When TaC (Fm-3m) is measured, the volume is 11.04 Å³/atom (diffraction). When rock-salt TaC is calculated with LDA, the atomic volume is 10.7 Å³/atom.
When BaCaTi2O6 (Fm-3m) is calculated with PBE, the atomic volume is 12.5 Å³/atom.
We ran PBE on tetragonal Zn2STe (P-4m2, #115) (ε_biax = -3% in the (001) plane, all other strains zero) (remark: doubtful) and found that its relative permittivity εr (electronic contribution, averaged over directions) is 7.580.
We ran PW91 on tetragonal CoPdPt2Ge2Si2 (I4mm, #107) (ε_biax = +1.5% in the (001) plane, all other strains zero) and found that its density of states within about 0.2 eV of the Fermi energy is 0.220 states/eV per atom.
We ran PBEsol on orthorhombic Co3Au3Sn2 (Amm2, #38) (uniaxial strain ∥ [100]: -3%, transverse dimensions constant) and found that its density of states within about 0.2 eV of the Fermi energy is 1.119 states/eV per atom, its spin polarization around the Fermi energy is -61.12 % and its largest atomic spin magnetic moment is 1.525 μB.
In experiments on unstrained Fe (α, Im-3m), the ordered moment is 2.175 μB (for Fe, 300 K, spin moment). When cubic Fe (Im-3m, #229) ((001)-plane biaxial strain: +0.8%) is calculated with PBEsol, the density of states within about 0.2 eV of the Fermi energy is 0.926 states/eV per atom, the average Fermi velocity is 4.324 10⁵ m/s, the spin polarization around the Fermi energy is 41.69 % and the largest atomic spin magnetic moment is 2.081 μB.
When rhombohedral ScBi2FeO6 (R3, #146) (uniaxial strain ε = -1.2% along [0001]) is calculated with PBEsol, the largest atomic spin magnetic moment is 3.936 μB, the E(ε) − E(0) is 0.828 meV atom⁻¹ and the uniaxial tensile stress (negative in compression) is -1.407 GPa.
We ran rSCAN on cubic SrCaTi2O6 (Fm-3m, #225) (remark: doubtful) and found that its directionally averaged hole effective mass (harmonic mean) is 1.148 m_e.
We ran r²SCAN on tetragonal Mg3ZnS2Se2 (I4/mmm, #139) (uniaxial strain ∥ [100]: +2.25%, transverse dimensions constant) and found that its theoretical VBM–CBM gap is 0.72 eV.
When orthorhombic V2W5N7 (Amm2, #38) is calculated with PET-MAD-S 1.6 (machine-learned potential) (remark: without LO-TO splitting), the ω_max(Γ) is 608 1/cm.
We ran r²SCAN on paraelectric LiNbO3 (R-3c, #167) (remark: doubtful: it includes the strain energy of another functional's geometry) and found that its energy difference ΔE with respect to the C2/m phase is -30.48 meV atom⁻¹.
We ran PBE on orthorhombic W5Mo (Cmmm, #65) (uniaxial strain ε = -3% along [100]) and found that its atomic volume is 15.9 Å³/atom.